ordered Sn$_{0.25}$Si$_{0.25}$Ge$_{0.5}$ (#156)
functional: DFT (LDA)
lowest zone-centre optic mode frequency (negative when imaginary): 35.97 cm⁻¹

Ir$_2$Si (#225)
functional: r²SCAN+rVV10
volume: 14.6 Å^3/atom

Tl2Ga3P3S3 (Pm)
functional: TASK
remark: doubtful
harmonic mean of the directional hole effective masses: 1.232 m0

hexagonal GaN
functional: DFT-PBEsol
arithmetic mean of the Voigt and Reuss shear moduli: 107.9 GPa
polycrystalline Young's modulus (Hill): 271.8 GPa
maximum phonon frequency at Γ (simulation cell): 677.5 cm⁻¹
ν$_{VRH}$: 0.260
polycrystalline longitudinal elastic wave velocity v$_l$: 7.369 km s⁻¹
shear sound speed (polycrystalline): 4.199 km s⁻¹
observed: shear modulus = 123 GPa (isotropic average of measured elastic constants), Young's modulus = 308 GPa (single crystal), Poisson's ratio = 0.183 (298 K), longitudinal speed of sound = 7.799 km/s (single crystal, average of measured single-crystal elastic constants), transverse speed of sound = 4.444 km/s (single crystal, average of measured single-crystal elastic constants)

Cs2PtCl2Br2 (Pmm2), -2% biaxial strain in the (001) plane
functional: DFT-PBEsol
volume: 37.1 Å^3/atom

MgZr3N (Pmmm)
functional: DFT-r2SCAN
electrical resistivity at 300 K: 36.7 uOhm cm

Bi2O2Se (I4/mmm)
functional: SevenNet-0 (machine-learned potential)
lowest zone-centre optic mode frequency (negative when imaginary): 22.11 cm⁻¹

HfO$_2$ (#137)
functional: B1WC
theoretical energy band gap: 6.15 eV
observed: HfO2 (phase not stated): band gap = 5.65 eV (indirect)

COS (#160), pressure: 1.5 GPa
functional: r²SCAN+D3(BJ)
lowest zone-centre optic mode frequency (negative when imaginary): 136.4 cm⁻¹

Ti$_6$Al$_2$C (#225)
functional: MACE-MPA-0 (machine-learned potential)
lowest zone-centre optic mode frequency (negative when imaginary): 127.0 cm⁻¹

A15 Zr$_3$Au
functional: rSCAN
DOS within ~0.2 eV of E$_F$: 0.939 states/eV per atom

Al2B2P3As (P3m1), +4.5% shear strain between [0001] and [11-20]
functional: DFT-r2SCAN
lowest zone-centre optic mode frequency (negative when imaginary): 68.80 cm⁻¹

Au$_6$In (#123)
functional: DFT-PBEsol
volume: 18.8 Å^3/atom

ordered PbSe$_{0.2}$Te$_{0.8}$ (#12)
functional: DFT-HSE06
volume: 33.5 Å^3/atom

ordered Ge$_{0.5}$Si$_{0.5}$ (#45)
functional: SG4
DOS within ~0.2 eV of E$_F$: 0.193 states/eV per atom

CaCu$_2$O$_3$ (#59)
functional: WC
DOS within ~0.4 eV of E$_F$: 0.285 states/eV per atom